DFT results

Compound	Space group	System	Method	Remark	Result	observed
hexagonal Na3Sb	P6_3/mmc, #194	-	RPBE	-	volume 31 Å^3/atom	volume = 29.48 Å³/atom (diffraction)
hcp Tc	P6_3/mmc, #194	-	PBE+D3	-	isotropic shear modulus 149 GPa; aggregate Young's modulus 387 GPa; isotropic Poisson's ratio 0.298; C11 521 GPa; C12 242 GPa; C13 189 GPa	shear modulus = 122 GPa (hcp, polycrystal, 298 K), Young's modulus = 322 GPa (hcp), Poisson's ratio = 0.31 (hcp)
orthorhombic LaGaO3	Pnma	-	PBE	-	C33 282 GPa; C44 87.2 GPa; C66 94.9 GPa	-
Mg3Sb2	P-3m1	-	vdW-DF-cx	-	formation energy -0.4 eV/atom	formation enthalpy = -68.1 kcal/mol
C14 Fe2Sc	P6_3/mmc, #194	-	MS2	-	spin contribution to the Sc magnetic moment 0.39 μB; spin contribution to the Fe magnetic moment 1.90 μB	-
orthorhombic Sb2Se3	-	r2SCAN+rVV10 optimized structure	HISS	-	theoretical band gap Eg 1.6 eV	band gap = 1.2 eV (300 K)
Bi3O4Cl	C2/c	-	r²SCAN0	-	theoretical Eg^dir 4.80 eV	-
Sc2Al intermetallic	P6_3/mmc, #194	-	vdW-DF2	-	formation energy -0.4 eV/atom	-
α-OSn	-	-	PBEsol	-	lattice parameter a 3.806 Å; unit cell dimension c 4.751 Å	a = 3.77 Å (tetragonal)
NaClO3	P213	-	HSE06+D3	-	isotropic shear modulus 16.6 GPa; aggregate Young's modulus 42.5 GPa; isotropic Poisson's ratio 0.277; C11 61.1 GPa; C12 17.1 GPa; C13 17.1 GPa	shear modulus = 13.56 GPa (cubic, 298 K, Hill average of single-crystal constants, resonance), Poisson's ratio = 0.271 (cubic, 298 K, Hill average of single-crystal constants, ultrasonic pulse), C11 = 49.2 GPa (cubic, single crystal, 298 K), C12 = 14.1 GPa (single crystal, 293 K, ultrasonic)
NaO10Te4Y	P4_2/nbc, #133	-	PBE0	-	theoretical band gap Eg 5.3 eV	-
CoLi3MnNiO6	C2, #5	-	rVV10	-	magnetic moment per atom 0.1 μ_B/atom	-
barium gallium tin selenide Ba4Ga4SnSe12	P-42_1c, #114	-	MS2	-	theoretical band gap Eg 1.8 eV	band gap = 2.16 eV (tetragonal)
Co2MnSn	Fm-3m	-	optB86b-vdW	-	lattice parameter a 5.940 Å	a = 5.989 Å (L2_1 (Heusler))
scheelite-type O4PbW	I4_1/a, #88	-	r²SCAN+rVV10, corrected for spin-orbit coupling	-	formation energy -2.0 eV/atom	formation enthalpy = -1121 kJ/mol (tetragonal)
strontium magnesium tin selenide SrMgSnSe4	Fdd2, #43	-	r²SCAN+rVV10	-	formation energy -1.3 eV/atom	-
SrB4O7	Pmn21	-	PBEsol	-	formation energy -2.7 eV/atom	formation enthalpy = -3332.6 kJ/mol (orthorhombic, 298 K)
Heusler InPd2Ti	-	-	revPBE+D3	-	formation energy -0.6 eV/atom	-
CY2 electride	R-3m, #166	-	BEEF-vdW, with its ensemble's spread	-	formation energy -0.3 eV/atom	-
mercury chloride HgCl2	Pnma, #62	r2SCAN+rVV10 optimized structure	B3LYP	it relaxed far from the starting structure	theoretical Eg^dir 4.38 eV	band gap = 4.4 eV
Si2ON2	Cmc21	-	rVV10	-	B0 119 GPa	-
half-Heusler IrMnSn	-	-	vdW-DF2	-	spin contribution to the Mn magnetic moment 3.66 μB	-
cubic spinel Ge3N4	-	-	HSE06	-	theoretical Eg^dir 3.53 eV	-
fluorite-type H2Lu	Fm-3m, #225	-	r²SCAN+rVV10	-	cohesive energy 3.87 eV/atom	-